Simulation summary

Calculations on cubic lithium bismuthide (Li₃Bi) in #223 with HSE06 hybrid DFT yield a calculated band gap of 0.76 eV. In the lab, Li3Bi (Fm-3m) shows a band gap of 0.7 eV (thermal gap).

With HSE06 hybrid DFT, we obtain for trigonal Ca₃H₄O₅ in #164 a calculated band gap of 5.62 eV.

Calculations on Nd4Ni4O11 in P-1 with r²SCAN+U (remark: 4f levels left out) yield a calculated band gap of 0.00 eV.

Calculations on cubic ordered BaZr₀.₅Ti₀.₅O₃ in #225 with r²SCANh yield a calculated band gap of 3.67 eV. Experiment gives BaZr0.5Ti0.5O3 (alloy, Pm-3m) a band gap of 3.3 eV (diffuse reflectance).

With r2SCAN meta-GGA, we obtain for tetragonal Bi₂Na₃Tl in #141 a calculated band gap of 0.00 eV.

Calculations on Ba2Sr2Cu3FeO8 in P-4m2 with HSE06 hybrid DFT yield a calculated band gap of 2.65 eV.

With HSE06 hybrid DFT, we obtain for tetragonal potassium molybdate (K₂MoO₄) in #88 a calculated band gap of 6.08 eV.

Calculations on hexagonal K₂NaP in #194 with HSE06 hybrid DFT yield a calculated band gap of 1.03 eV.

With G0W0 with spin-orbit coupling, we obtain for orthorhombic Bi₃Cl₂O₄Rb in #38 a calculated band gap of 3.72 eV.

With r2SCAN meta-GGA, we obtain for hexagonal Al₃HfVZr₂ in #187 a calculated band gap of 0.00 eV.

With HSE06 hybrid DFT, we obtain for w-boron nitride in #186 a calculated band gap of 6.53 eV. In the lab, BN (hexagonal, P63/mmc) shows a band gap of 6.0 eV.

With DD-r²SCANH with spin-orbit coupling, we obtain for NaInS2 in R-3m a calculated band gap of 3.41 eV. In the lab, it shows a band gap of 2.3 eV.

Calculations on trigonal Ga₂Te₄Zr in #164 with HSE06 hybrid DFT yield a calculated band gap of 0.26 eV.

Calculations on rhombohedral Ca₃KNaSn₂ in #160 with HSE06 hybrid DFT yield a calculated band gap of 0.77 eV.

Calculations on Sr3BN3 in P4/mmm with HSE06 hybrid DFT yield a calculated band gap of 1.34 eV.

With PBE0, we obtain for rhombohedral potassium hexafluoroarsenate a calculated band gap of 8.88 eV.

With HSE06 hybrid DFT, we obtain for monoclinic BaS₂Sn in #14 a calculated band gap of 2.54 eV. When it is measured, the band gap is 2.4 eV (monoclinic).

Calculations on monoclinic bismuth triborate (BiB₃O₆) in #5 with HSE06 hybrid DFT yield a calculated band gap of 5.18 eV. Experiment gives BiB3O6 (C2) a band gap of 4.55 eV (single crystal).

With DFT (PBE), we obtain for HoPd2Ge2 in I4/mmm (remark: 4f levels left out) a calculated band gap of 0.00 eV.

With r2SCAN meta-GGA, we obtain for ZrAl4 in P4/nmm a calculated band gap of 0.00 eV.

With HSE06 hybrid DFT, we obtain for orthorhombic C₂N₂S in #63 a calculated band gap of 5.07 eV.

With DD-r²SCANH with spin-orbit coupling, we obtain for tetragonal Ge₂O₆Ti in #136 a calculated band gap of 3.89 eV.

With r²SCAN+rVV10, we obtain for CsNbCl6 in R-3m a calculated band gap of 2.18 eV.

With HSE06 hybrid DFT, we obtain for orthorhombic AgKO₂Pd in #63 a calculated band gap of 2.68 eV.